Q: What does PBEsol give for Al2AsInP2 in P3m1, No. 156 (remark: without LO-TO splitting)?
A: The highest zone-center phonon frequency is 428 cm⁻¹.

Q: What does PBEsol give for CdS3SeZn3 in Cm, No. 8?
A: The density is 4.705 g/cm³, the mean distance to the nearest neighbour is 2.364 Å, the lattice constant a is 14.49 Å, the lattice constant b is 3.912 Å, the lattice constant c is 6.800 Å and the β of the conventional cell is 117.7 °.

Task: estimate the PBEsol result for a neutral oxygen-site vacancy (site 1 of 8) in Hf2O8TiV in Pm, No. 6 (cell size N_atoms = 24).
Answer: net spin moment of the cell 2 μB and largest spin moment on one atom 0.722 μB

Experiment gives Te2W (Pmn21) a work function of 4.9 eV ((001) face, laser ARPES).
Task: estimate the LDA result for a two-dimensional structure of Te2W in Pmn2_1, No. 31 (number of layers: 2).
Answer: work function 4.51 eV

Task: estimate the r²SCAN result for the (010) facet of BInN4Sc2 in Cm, No. 8 (3.4-Å-thick slab) (remark: doubtful: the cells may differ in a second way, such as a distortion that only some of them made, so their differences needn't come from the stated change).
Answer: ionization potential 5.15 eV

Q: What does PBE give for Ta2Nb2CN3 in P3m1?
A: The lattice constant a is 2.980 Å and the lattice constant c is 11.53 Å.

Q: What does PET-MAD-S 1.6 (machine-learned potential) give for Ga3InP2Sb2 in Fmm2, No. 42?
A: The shear modulus (Hill average) is 33.35 GPa, the Young's modulus (Hill average) is 83.88 GPa, the highest zone-centre vibration of the computed cell is 324.7 cm⁻¹, the energy of mixing from In2PSb and Ga2PSb in the P-4m2 structure is 11.57 meV/atom, the Poisson's ratio (Hill average) is 0.258 and the Vickers hardness (empirical estimate) is 5.036 GPa.

Task: estimate the PBE+D3 result for gallium on the silicon site in α-cristobalite O2Si in P4_12_12, No. 92 (site fraction 1/8) (remark: doubtful: it includes the strain energy of another functional's geometry).
Answer: substitution energy 5.35 eV